First-principles data

Experimentally, SnO2 (P42/mnm) has an electron affinity of 5 eV. HSE06@PBE gives the (100) face of cassiterite (SnO2) (film thickness 4.8 Å) an electron affinity of 6.1 eV.
In the lab, GeSe (Pnma) shows an electron affinity of 4.27 eV (ionisation energy less the band gap). HSE06 predicts that a sheet of alpha-GeSe (space group #62) (3-layer slab) has an electron affinity of 3.4 eV.
PBE+D3(BJ) predicts that a chalcopyrite MgSiN2(110) slab (space group #122) (film thickness 4.9 Å) has an electron affinity of 3.1 eV.
PBEsol predicts that an YNaOS(11-20) slab (space group #156) (film thickness 4.2 Å) has an electron affinity of 2.2 eV.
HSE06@PBE predicts that a sheet of AsPTe3 (space group #12) (1L nanosheet) has an electron affinity of 4.0 eV.
PBEsol predicts that a Na2Li2TeSe(11-20) slab (space group #160) (film thickness 9.4 Å) has an electron affinity of 2.2 eV.
In experiments on SiO2 (amorphous), the electron affinity is 0.9 eV (300 K, approximate). revPBE+D3(BJ) gives an α-quartz SiO2(0001) slab (space group #154) (film thickness 9.1 Å) an electron affinity of 4.4 eV.
LDA gives the (010) surface of Al3PAsSb (space group Cm) (8.2 Å film) an electron affinity of 4.5 eV.
HSEsol predicts that a NaAgH2F4(010) slab (space group #12) (film thickness 7.0 Å) has an electron affinity of 2.6 eV.
LDA predicts that a sheet of MnP2SnS6 (space group #5) (2-layer slab) has an electron affinity of 4.7 eV.
rev-vdW-DF2 gives the (100) surface of SnSi2Ge3 (space group Pmn21) (8.2 Å film, hydrogen-capped) an electron affinity of 3.6 eV.
BLYP gives a MgZnO2(11-20) slab (space group #156) (film thickness 9.9 Å) an electron affinity of 3.5 eV.